First-principles data

crystal  symmetry  case  experimental value  functional  remark  result
SnK4Cl6  R-3c, no. 167  -  -  a search for hops corrected in HSE06 (with a learned potential, which alone relaxed some or all structures)  -  V_Cl hopping barrier E_mig for the easiest percolating pathway at the HSE06 level 0.128 eV
HgPb23O24(011)  Amm2, no. 38  -  -  r²SCAN+rVV10  -  specific surface energy 0.4 J/m²
NbAs2 (niobium diarsenide)  C2/m, no. 12  (20-1) surface  -  DFT (r2SCAN)  -  specific surface energy 1.1 J/m²
Ta2N  P-31m  -  -  r²SCAN+rVV10  -  V/N 13 A^3/atom
InCdAgSe3  C2221, no. 20  -  -  r²SCAN+rVV10  -  V/N 28 A^3/atom
IrScLa  P4/nmm, no. 129  -  -  DFT (r2SCAN)  -  E_f -0.8 eV atom⁻¹
Zr3CaN4  I4/mmm, no. 139  -  -  r²SCAN+rVV10  -  net spin moment 0.0 μB per atom
Pd4Te3Cl4  P-1  -  -  HSE06+D3  -  calculated direct band gap 1.62 eV; calculated Eg^SOC 1.36 eV; calculated density 6.12 g/cm^3; energy relative to competing phases 35 meV per atom
Al2GaP3(010)  Pmn21, no. 31  -  -  DFT (r2SCAN)  -  ionization energy 6.0 eV
InY3N  Cmcm, no. 63  -  -  DFT (r2SCAN)  -  bulk modulus B 81 GPa
orthorhombic bismuth tantalate  -  point defect V_Ta⁰  -  DFT (r2SCAN)  -  change in net magnetic moment per vacancy 1 μ_B
Ti2Se  Pnma, no. 62  -  Ti2Se (Pnnm): volume 16.46 Å³/atom (diffraction)  DFT (r2SCAN)  -  V/N 16 A^3/atom
AlPr7Cs24O24  Cm, no. 8  -  -  r²SCAN0  4f levels left out  calculated bandgap energy 4.1 eV
NbBi15Lu16O48(1-10)  P1, no. 1  -  -  DFT (r2SCAN)  -  specific surface energy 0.7 J/m²
stannite Cu2ZnGeSe4  I-42m  -  -  DFT (r2SCAN)  -  net spin moment 0.0 μB per atom
Ti3Sr2O8  C2/m, no. 12  point defect Cd_Ti  -  the study of a defect (r²SCAN, against HSE06's band edges, with one trapped carrier's self-interaction removed)  -  E_form (mid-gap Fermi level, growth conditions favoring the defect) 1.57 eV
ZnRhTi  P-3m1, no. 164  -  -  DFT (r2SCAN)  -  calculated density 8.29 g/cm^3; energy relative to competing phases 25 meV per atom; crystal binding energy relative to isolated atoms 4.49 eV atom⁻¹; electronic density of states at the Fermi level N(EF) 0.46 per eV per atom
Li2C2O4 (lithium oxalate)  P21/c, no. 14  -  -  DFT (r2SCAN)  -  calculated density 2.27 g/cm^3; energy relative to competing phases 63 meV per atom; crystal binding energy relative to isolated atoms 5.41 eV atom⁻¹
RuZrSb  F-43m, no. 216  -  -  r²SCAN+rVV10  -  net spin moment 0.0 μB per atom
SrCaC2O6  Pmc21, no. 26  -  -  r²SCAN+rVV10  -  calculated density 3.39 g/cm^3; energy relative to competing phases 5 meV per atom; crystal binding energy relative to isolated atoms 6.16 eV atom⁻¹
Ga8Ge3SbBr32  C2/m, no. 12  -  -  rev-vdW-DF2  -  E_f -0.7 eV atom⁻¹
Ba2GeO4 (barium orthogermanate)  Pnma, no. 62  -  -  DFT (r2SCAN)  -  net spin moment 0.0 μB per atom
PtSi2  Pnnm, no. 58  isolated Ga solute atom  -  DFT (r2SCAN)  -  dilute heat of solution of Ga 0.17 eV; enthalpy of dissolution per Ga atom at saturation 0.55 eV; misfit volume of Ga 2.8 Å³; heat of solution at saturation minus that from the element 0.38 eV
MoTeSe  P-3m1, no. 164  -  -  DFT (r2SCAN)  -  high-frequency dielectric constant ε∞ (r2SCAN) 14.41